Simulation summary

GGA-PBEsol run on monoclinic HfAu₄Hg [C2/m] finished: lattice constant a = 9.239 Å, lattice constant b = 3.689 Å, lattice constant c = 6.823 Å, density = 17.69 g/cm³, mean distance to the nearest neighbour = 2.859 Å, β of the conventional cell = 109.6 °
SevenNet-0 (machine-learned potential) run on orthorhombic CaIr₂B₂ [Fddd] finished: formation energy = -0.67 eV per atom
PET-OMAD-S (machine-learned potential) run on tetragonal SrAu₄ZnIn [I-4m2], (100)-oriented surface, film thickness 3.5 Å finished: surface energy = 0.99 J/m²
HSE06 hybrid DFT run on rhombohedral V₇Ni₆ [R-3m], iron-on-vanadium substitution (6-fold site), on 1 of 28 sublattice sites finished: density of states within about 0.4 eV of the Fermi level = 0.771 states/eV per atom
LDA+U run on M'-YTaO₄, copper-on-tantalum substitution, on 1 of 4 sublattice sites finished: theoretical widest gap near the Fermi level = 3.130 eV, theoretical gap between filled and empty levels = 0.020 eV [measured: YTaO4 (P2/c): optical gap 5.1 eV (at an unstated temperature, from absorption and luminescence, on a powder)]
PET-OMat-S (machine-learned potential) run on Mo2VReS8 [Cm], Sb substituting for S (site 6 of 8), 1 in 16 (remark: doubtful: it includes the strain energy of another functional's geometry) finished: substitution energy = 0.70 eV
GGA-PBEsol run on hexagonal MgCu₆Al [P-6m2], mercury-on-aluminum substitution, on 1 of 6 sublattice sites finished: density of states within about 0.4 eV of the Fermi level = 0.300 states/eV per atom
r2SCAN+SOC run on Y3Au2Zn [P4/mmm], (110) surface, 7.5 Å film (remark: doubtful) finished: density of states within about 0.2 eV of the Fermi level = 0.898 states/eV per atom
PET-OMAD-S (machine-learned potential) run on cubic BaAuGa [P2₁3], (001)-oriented surface, film thickness 6.9 Å finished: surface energy = 0.66 J/m²
HSEsol run on Fe2PdNi [I4/mmm], (100) surface, 5.4 Å film finished: theoretical band gap = 0.00 eV
HSE06 hybrid DFT run on triclinic Nb₈AsP₇ [P1], neutral phosphorus-on-niobium antisite (site 5 of 5), supercell size: 32 atoms finished: theoretical gap between filled and empty levels = 0.000 eV
AM05 run on tetragonal Ca₄CuGa [I422], neutral copper monovacancy, supercell size: 24 atoms finished: density of states within about 0.4 eV of the Fermi level = 0.906 states/eV per atom